First-principles data

* TiAl2 in P-3m1: PBE volume 16.7 Å3/atom; vs observed: TiAl2 (Cmmm): volume = 16.09 Å³/atom (diffraction)
* LaPt2B2C in #139: PET-OMat-S (machine-learned potential) formation energy from the elements -0.68 eV atom⁻¹
* gamma-VH2 in #225: PBE D(E) averaged from about 0.2 eV below to about 0.2 eV above EF 0.483 states/eV per atom, avg. Fermi velocity vF 3.330 10⁵ m/s
* T2-MgAl2C2: PBEsol formation energy from the elements -0.09 eV atom⁻¹
* ZrMoC2 in #187: SCAN calculated bandgap energy 0.00 eV
* rock salt BaSe in #225, external pressure of 1.5 GPa: PET-OMAD-S (machine-learned potential) isotropic aggregate VP 3.691 km s⁻¹, polycrystalline transverse sound velocity 2.012 km s⁻¹, Debye temperature from elastic constants 206.1 K
* cubic InP in #216, -1.2% [110] uniaxial strain: TPSS orientationally averaged effective hole mass (harmonic average) 0.118 m_e; vs observed: unstrained InP (F-43m): hole mass = 0.4 m_e (298 K)
* GaInAs2 in #115: LDA volume 24.7 Å3/atom
* LaHg2 in #191: PBEsol mass density 11.86 g/cm³, average nearest-neighbour interatomic distance 3.054 Å, length of lattice vector a 5.011 Å, lattice parameter c 3.476 Å, average distance from the La site to its 14 nearest neighbors 3.390 Å; vs observed: a = 4.95, c = 3.63 Å (C32)
* antiperovskite CdCNi3 in #221: PBEsol bulk modulus 211 GPa
* beta-Sn in #141, ε_biax = +1% in the (001) plane: PBEsol volume 27.2 Å3/atom; vs observed: unstrained Sn (I41/amd): volume = 27.05 Å³/atom (diffraction)
* TaNbP2 in #187: MACE-MPA-0 (machine-learned potential) bulk modulus 187 GPa
* TiMoN2 in #194: PET-OMat-S (machine-learned potential) Hill-averaged shear modulus GH 204.2 GPa, Young's modulus E in the Hill approximation 500.6 GPa, stiffness matrix element C11 519.8 GPa, stiffness matrix element C12 154.6 GPa, stiffness matrix element C13 177.3 GPa, stiffness matrix element C33 716.5 GPa
* cubic CdTe in #216, ε_biax = +1.5% in the (001) plane: PBE volume 36.7 Å3/atom; vs observed: unstrained CdTe (F-43m): volume = 34.01 Å³/atom (diffraction)
* GeSiC2 in #160, ε_biax = +0.8% in the (0001) plane: PET-MAD-S 1.6 (machine-learned potential) volume 11.6 Å3/atom
* zinc-blende CdSe in F-43m: bond-order (force field) ΔE relative to the WZ phase -0.32 meV per atom